{"compound": "ordered RuGa0.5Al0.5", "space_group": "#225", "system": "on the lattice of Co2GaAl", "method": "HISS", "density of states within about 0.2 eV of the Fermi energy [states/eV per atom]": 0.493, "mean carrier speed at the Fermi energy [10⁵ m/s]": 7.617}
{"compound": "C1 Cd1 N2", "space_group": "#166", "system": "+3% biaxial strain in the (11-20) plane", "observed": "unstrained C1 Cd1 N2 (R-3m): volume = 13.10 Å³/atom (diffraction)", "method": "DFT-PBEsol", "V/N [Å3/atom]": 13}
{"compound": "Zr2FeIn", "space_group": "P4/mmm", "method": "AM05", "remark": "doubtful: it relaxed to a cell whose proportions differ from the given one's by over 8%", "V/N [Å3/atom]": 18}
{"compound": "MnP-type PtGe", "space_group": "Pnma", "observed": "formation enthalpy = -91 kJ/mol (by direct synthesis calorimetry)", "method": "PET-OMAD-S (machine-learned potential)", "enthalpy of formation [eV/atom]": -0.5}